Simulation summary

Calculations on CaO₂ (Cmcm) with HSE06 hybrid DFT yield a calculated E_gap of 4.47 eV.
With HSE06 hybrid DFT, we obtain for ZrCr2SiC4 (P3m1) a ΔEf of 0.50 eV per atom.
With PET-MAD-S 1.6 (machine-learned potential), we obtain for Zn₃CdSSe₂Te (P1) (ε_[001] = -0.8%, uniaxial) a V/N of 24.6 Å³/atom.
With SevenNet-l3i5 (machine-learned potential), we obtain for CaPdAlSi2 (I-4m2) (+3.6% biaxial strain in the (100) plane, other dimensions held) a ΔE vs. the undeformed cell of 28.84 meV per atom and a mean in-plane stress (negative in compression) of 6.545 GPa.
With DFT (PBEsol), we obtain for Hf2GaO (P63/mmc) an electronic DOS in a window of about ±0.2 eV centered on the Fermi energy of 0.624 states/eV per atom, a shear modulus (VRH average) of 77.96 GPa, an E_VRH of 201.8 GPa, an elastic constant C11 of 262.5 GPa, an elastic constant C12 of 91.15 GPa and an elastic constant C13 of 132.8 GPa.
With DFT (PBEsol), we obtain for Sr2EuCaMg2 (I4/mmm) (remark: not the ground state; without LO-TO splitting) a highest-frequency Γ mode without LO–TO splitting of 175 cm⁻¹.
With r2SCAN+D3(BJ), we obtain for Ti₂NbTe₂ (I4/mmm) (fixed Hf₂NbTe₂ cell) an electronic DOS in a window of about ±0.2 eV centered on the Fermi energy of 0.649 states/eV per atom.
Calculations on Ta₈AlGaGe₂ (P422) ((001) biaxial strain, ε = -1.2%) with r2SCAN meta-GGA (remark: without LO-TO splitting) yield a highest-frequency Γ mode without LO–TO splitting of 415 cm⁻¹.
Calculations on Zr₂Cu₂Ag₂InAl (P4̄m2) with MACE-MPA-0 (machine-learned potential) yield a frequency of the lowest Γ-point optical mode (negative values denote imaginary frequencies) of 29.18 cm⁻¹.
With DFT (PBEsol), we obtain for CsRbAuBi (Ama2) a bulk modulus B0 of 13 GPa.
With r2SCAN meta-GGA, we obtain for ZrSn₆ (Fm3̄m) (fixed ZrIn₆ cell) (remark: doubtful: the k-mesh, or the interpolation on it, may be too coarse) an electronic DOS in a window of about ±0.2 eV centered on the Fermi energy of 0.624 states/eV per atom.
Calculations on RhAg₄ (I4/m) with HSE06 hybrid DFT yield a V/N of 16.7 Å³/atom.
With rMS-RPBEl, we obtain for L10 VRh a V/N of 13.5 Å³/atom. As measured, VRh (P4/mmm) has a volume of 13.58 Å³/atom (diffraction).
With PBEsol+SOC, we obtain for PrAgGa₂Al (I4̄m2) an electronic DOS in a window of about ±0.2 eV centered on the Fermi energy of 1.702 states/eV per atom, a maximum atom-resolved spin moment of 1.962 Bohr magnetons and a magnitude of the largest atomic orbital magnetic moment of 1.525 Bohr magnetons.
With DFT-LDA, we obtain for CsAlSeS (Ama2) a calculated E_gap of 2.94 eV.
Calculations on TiRh₄Zn₂Ga (P4/mmm) with DFT (PBEsol) yield an elastic constant C33 of 303.8 GPa, an elastic constant C44 of 108.3 GPa, a Poisson's ratio from the Hill-averaged bulk and shear moduli of 0.310, an aggregate compressional wave velocity VP of 5.754 km/s, a polycrystalline transverse sound velocity of 3.017 km/s and an elastic Debye temperature θD of 423.1 K.